| Formula | Space group | Case | Functional | Remark | Result | expt. |
|---|---|---|---|---|---|---|
| MgB2O4 | P2_1, no. 4 | - | DFT-r2SCAN | - | calculated E_gap 6.8 eV | - |
| TaSeS | P6_3mc, no. 186 | - | DFT-PBEsol | - | magnetic moment per atom 0.0 μ_B/atom | - |
| VO2F | P2_1, no. 4 | - | r²SCAN, of the electrons alone, at long wavelengths | - | birefringence 0.457; index of refraction 2.146 | - |
| Ga3Al2P3S3 | Pmm2 | - | DD-r²SCANH with spin-orbit coupling | - | difference between the lowest direct and fundamental band gaps (E_dir − E_g) in DD-r2SCANH 0.08 eV | - |
| Sc2TaWC4 | R-3m | - | DFT-r2SCAN | - | volume 11 Å^3/atom | - |
| Zr3OsGa5 | P-62m | - | DFT-PBEsol | - | volume 17 Å^3/atom | - |
| Al2W9Si | P4_2/mmc, no. 131 | - | DFT-r2SCAN | - | magnetic moment per atom 0.0 μ_B/atom | - |
| Zr2PCl2 | R-3m | wavelength: 633, thickness: 10 | r²SCAN+rVV10, for the best-conducting or the mean polarisation | above a zero of ε1 at 2.28 eV that is too damped to count | lowest plasmon energy for the most conductive or the average polarisation 9.26 eV | - |
| PtNaSi3 | I4mm, no. 107 | - | DFT-r2SCAN | - | volume 17 Å^3/atom | - |
| Sr2(TeO3)Br2 | P1 | - | DFT-r2SCAN | - | calculated E_gap 4.3 eV | - |
| LaB2O4Cl | P-1, no. 2 | - | DFT-r2SCAN | - | volume 14 Å^3/atom | volume = 13.53 Å³/atom (diffraction) |
| Nb2ThO6 | C2/m, no. 12 | - | DFT-r2SCAN | - | magnetic moment per atom 0.0 μ_B/atom | - |
| GaCaGeH | P3m1, no. 156 | - | DFT-PBE | - | density 4.25 g cm⁻³; E_hull (compound itself excluded from the hull) -10 meV per atom; crystal binding energy relative to isolated atoms 3.06 eV per atom | - |
| ZnCu2Br2Cl2 | Fmm2, no. 42 | - | r²SCAN+D4 | - | volume 23 Å^3/atom | - |
| GeOs2AsS2 | Cm, no. 8 | - | DFT-HSE06 | - | calculated smallest valence-to-conduction band separation at the same k-point 1.32 eV | - |
| alpha-PbSnF4 | P4/nmm | - | r²SCAN+rVV10 | - | lowest zone-center optical phonon frequency -29 1/cm; highest zone-centre vibrational frequency including the LO shift 446 1/cm | - |